Computed values

crystal & symmetry & system & functional & remark & result & expt. \\
\hline
zinc-blende GaSb & F-43m & (110) surface, 10.7 Å film & DFT-LDA & - & ionization potential (IP) 4.67 eV & ionisation energy 4.91 eV ((110) face) \\
(1 0 0)-oriented marcasite-type RuP2 surface & Pnnm & 10.2 Å film & GGA-PBEsol & - & average nearest-neighbor distance 2.247 angstrom; vertical distance between the film's topmost and bottommost nuclei 9.232 angstrom; shortest nearest-neighbor distance 2.206 angstrom & - \\
CdSiCTe & R3m & - & r²SCAN & - & atomic volume 22.5 Å³ per atom & - \\
(0 1 0)-oriented Cu2CdSnO4 surface & C2/m & 8.1 Å film & optB88-vdW & doubtful: it includes the strain energy of another functional's geometry & surface energy γ 1.08 J/m² & - \\